Computed values

In experiments on AlN (P63mc), the volume is 10.43 Å³/atom (diffraction). With PET-MAD-S 1.6 (machine-learned potential), we obtain for hexagonal AlN in P6_3/mmc a volume of 8 Å^3/atom. Calculations on rhombohedral ordered Ga0.5Al1.5O3 in R3 (+1.6% isotropic strain within the (0001) plane) with DFT (PBE) yield a volume of 9 Å^3/atom. As measured, NiTi2 (Fd-3m) has a volume of 14.94 Å³/atom (diffraction). Calculations on NiTi2 in Fm-3m with DFT (PBEsol) yield a volume of 16 Å^3/atom. Calculations on tetragonal ordered Hf0.5Zr0.5SiO4 in I-4m2 (at a pressure of 6 GPa) with DFT (r2SCAN) yield a volume of 11 Å^3/atom. Calculations on orthorhombic CsPdFeF5 in Imma with PBE+U yield a volume of 18 Å^3/atom. In the lab, unstrained SiO2 (P3121) shows a volume of 12.62 Å³/atom (diffraction). With SevenNet-0 (machine-learned potential), we obtain for tetragonal SiO2 in I4_1/amd (+3% isotropic strain within the (100) plane) a volume of 9 Å^3/atom. In experiments on PtTe2 (P-3m1) at ambient pressure, the volume is 24.43 Å³/atom (diffraction). With DFT (LDA), we obtain for 1T-PtTe2 (at a pressure of 3 GPa) a volume of 23 Å^3/atom. With DFT (PBE), we obtain for orthorhombic AgYOS in Pmm2 a volume of 19 Å^3/atom. With DFT (PBEsol), we obtain for tetragonal ordered Ge0.5Sn0.5O in P4mm a volume of 15 Å^3/atom. Experiment gives unstrained SbSeI (Pnma) a volume of 31.15 Å³/atom (diffraction). Calculations on orthorhombic SbSeI in Pnma (+1.2% isotropic strain within the (100) plane) with PET-OMAD-S+D3(BJ) (machine-learned potential) yield a volume of 28 Å^3/atom. With DFT (PBEsol), we obtain for rhombohedral LiVF3 in R-3 (-0.5% isotropic strain within the (0001) plane) a volume of 10 Å^3/atom. With DFT (PBEsol), we obtain for trigonal IrCu2 in P-3m1 (-3% isotropic strain within the (0001) plane) a volume of 12 Å^3/atom. Calculations on tetragonal Li5ZrNAs2 in P4/mmm with MACE-MPA-0 (machine-learned potential) yield a volume of 15 Å^3/atom. With DFT (r2SCAN), we obtain for NiFe9 in P-6m2 a volume of 12 Å^3/atom. When unstrained Li2MgPb (Fm-3m) is measured, the volume is 19.49 Å³/atom (diffraction). With DFT (r2SCAN), we obtain for Li2MgPb in P63/mmc (+2.4% biaxial strain in the (10-10) plane) a volume of 24 Å^3/atom. Calculations on trigonal ordered InTe0.25Se0.5S0.25 in P3m1 (ordering with P3m1 symmetry, 25% of pairs unlike) with PBE+D4 yield a volume of 30 Å^3/atom. With DFT (PBE), we obtain for orthorhombic Ni2PI in Pmn2_1 a volume of 19 Å^3/atom. Calculations on rhombohedral ordered InP0.2As0.8 in R3m with DFT (r2SCAN) yield a volume of 28 Å^3/atom. Calculations on tetragonal Pb2CuMgO4 in P4/mmm with MACE-MPA-0 (machine-learned potential) yield a volume of 17 Å^3/atom. With DFT (PBEsol), we obtain for orthorhombic Ta2WCN2 in Amm2 (+0.8% isotropic strain within the (100) plane) a volume of 11 Å^3/atom. Experiment gives unstrained CsCl (Pm-3m) a volume of 34.84 Å³/atom (diffraction). With revPBE+D3, we obtain for B2 CsCl (+0.5% isotropic strain within the (111) plane) a volume of 39 Å^3/atom. With SevenNet-0 (machine-learned potential), we obtain for CdHfSi2O7 in C2 a volume of 13 Å^3/atom. Calculations on monoclinic SnGe5 in C2/m (-1% isotropic strain within the (001) plane) with GFN1-xTB (tight binding) yield a volume of 25 Å^3/atom. With PET-OMat-S (machine-learned potential), we obtain for trigonal ordered In0.375Ga0.375Al0.25As in P3m1 (+2.4% isotropic strain within the (0001) plane) a volume of 27 Å^3/atom. With PBE+D3(BJ), we obtain for SnMoS4 in P-6m2 (+4.5% uniaxial strain along [0001]) a volume of 20 Å^3/atom. With MACE-MPA-0 (machine-learned potential), we obtain for monoclinic ordered Hf0.5Zr0.5NbO4 in P2/m a volume of 11 Å^3/atom. With DFT (PBEsol), we obtain for rhombohedral Mg4Zn3O7 in R-3m (ordering with R-3m symmetry, 29% of pairs unlike) a volume of 10 Å^3/atom. Calculations on tetragonal Cu2CdSnO4 in P4mm with rVV10 yield a volume of 15 Å^3/atom. Experiment gives unstrained HgSe (F-43m) a volume of 28.07 Å³/atom (diffraction). With DFT (PBEsol), we obtain for zinc-blende HgSe in F-43m (+1.5% isotropic strain within the (001) plane) a volume of 29 Å^3/atom. Calculations on Pd2Au3Ag2Si3 in P2/m with DFT (PBEsol) yield a volume of 16 Å^3/atom. Measurements on unstrained PdHg (P4/mmm) find a volume of 16.91 Å³/atom (diffraction). With PET-OMat-S (machine-learned potential), we obtain for potarite (PdHg) (+4.5% isotropic strain within the (001) plane) a volume of 18 Å^3/atom. As measured, SrZrO3 (Pnma) has a volume of 13.79 Å³/atom (diffraction). Calculations on SrZrO3 in Amm2 with rigid-ion Morse (force field) (remark: doubtful) yield a volume of 14 Å^3/atom.